crystal  symmetry  case  measured  functional  calculated minimum direct energy gap [eV]
Zr3S5Se  Cm  -  -  r2SCAN+rVV10  1.167
orthorhombic Li₄CuNBrCl  Imm2, #44  -1% isotropic strain within the (010) plane  -  DFT (LDA)  1.079
Cs5K3S2Se2  Cm  -2.4% uniaxial strain along [100]  -  DFT-PBEsol  2.086
rhombohedral Sr₂NCl  R3̄m, #166  -  -  optB88-vdW  1.921
tetragonal ZrTiPt₂Si₂  P4̄m2, #115  -  -  B1WC  2.022
trigonal CsSnO₆I  P312, #149  -  -  hybrid DFT (HSE06)  4.408
tetragonal HfO₂  P4₂/nmc, #137  uniaxial [110] strain of +2%  unstrained HfO2 (monoclinic, P21/c): smallest direct gap = 5.61 eV (powder, 300 K, diffuse reflectance)  DD-r2SCANH+SOC  7.091
tetragonal CuScS₂  I4̄2d, #122  lattice parameters set to CuInS₂ values  unstrained CuScS2 (P3m1): smallest direct gap = 2.3 eV (optical absorption)  HSE12s  2.691